Simulation summary

Sn2Cd2STe2Se in Pm, #6, on the lattice of Sn2Ge2STe2Se
functional: r2SCAN+rVV10
theoretical energy band gap: 0.00 eV

CaRu2GeP in I4mm, #107
functional: SCAN
theoretical energy band gap: 0.00 eV

Be3MgSeTe3 in R3m, #160, -0.8% uniaxial strain along [0001]
functional: DFT (PBEsol)
theoretical energy band gap: 1.34 eV

Ba2AgP in R-3m, #166
functional: PBEsol+D3(BJ)
theoretical energy band gap: 0.72 eV

KInCl3 in R3, #146, +0.5% biaxial strain in the (0001) plane
functional: HSE06 hybrid DFT
theoretical energy band gap: 3.05 eV

Al2GaB2P5 in Cm, #8, +3% uniaxial strain along [010]
functional: HSE06 hybrid DFT
theoretical energy band gap: 1.40 eV

Pb4Cd2S3Se3 in C2/m, #12, +1.5% uniaxial strain along [010]
functional: HSE06 hybrid DFT
theoretical energy band gap: 0.94 eV

ZnSe in R3m, #160
functional: HSE06 hybrid DFT
theoretical energy band gap: 2.52 eV
experiment: ZnSe (F-43m): band gap 2.7 eV (p-type)

Ca2OTe in I-42d, #122, on the lattice of Cd2OTe
functional: TM
theoretical energy band gap: 1.86 eV

BNbO4 in F-43m, #216, -1% biaxial strain in the (001) plane
functional: HSEsol
theoretical energy band gap: 6.01 eV

K2CdZnF6 in Fm-3m, #225
functional: GW (G₀W₀@PBE)
theoretical energy band gap: 6.50 eV

RbNaZn2Sb2 in P-3m1, #164
functional: r2SCANh
theoretical energy band gap: 1.54 eV

TiSi3C4 in Amm2, #38
functional: DFT-LDA
theoretical energy band gap: 1.37 eV

ScSCl in Pmmn
functional: rVV10
theoretical energy band gap: 1.93 eV

Ba2RuCuN in P4/mmm, #123
functional: PBEsol+DMFT
theoretical energy band gap: 0.00 eV

Co4HfGa3 in Im-3m, #229
functional: HSE12
theoretical energy band gap: 0.00 eV

Sr2EuCaMg2 in I4/mmm, #139
functional: HSE06 hybrid DFT
remark: not the ground state
theoretical energy band gap: 0.00 eV

CuHg2TlTe4 in Cm, #8
functional: DFT (PBEsol)
theoretical energy band gap: 0.00 eV

InGa3PBi3 in Amm2, #38
functional: HSE06 hybrid DFT
theoretical energy band gap: 0.00 eV

Mg2ZnO3 in I4/mmm, #139, at 4 GPa
functional: WC
theoretical energy band gap: 2.51 eV

NaGaS2 in P-3m1, #164, on the lattice of NaInS2
functional: HSE06 hybrid DFT
theoretical energy band gap: 2.36 eV

LaPd2Al3 in P6/mmm, #191
functional: r2SCAN+rVV10
theoretical energy band gap: 0.00 eV
experiment: band gap 0 eV (a metal, no gap)

Mg4ZnCdS6 in C2/m, #12
functional: DD-RSH-CAM
theoretical energy band gap: 3.18 eV

Sc4YAl3N8 in R3m, #160
functional: DFT (PBEsol)
theoretical energy band gap: 0.16 eV